Computed values

AuCuO in P21/m
functional: r2SCAN
volume: 15.1 Å³ per atom

tetragonal Rb2Sc2Bi2S in No. 139
functional: PBEsol
volume: 32.1 Å³ per atom

La2CoNiC in P4/mmm
functional: r2SCAN
volume: 19.8 Å³ per atom

C18H10Cl2N2O4 in P21/c, at 6 GPa
functional: HSE06+D3(BJ)
remark: doubtful: the cell isn't fully relaxed
volume: 8.3 Å³ per atom
experiment: C18H10Cl2N2O4 (P21/c) at ambient pressure: volume 10.73 Å³/atom (305 K, diffraction)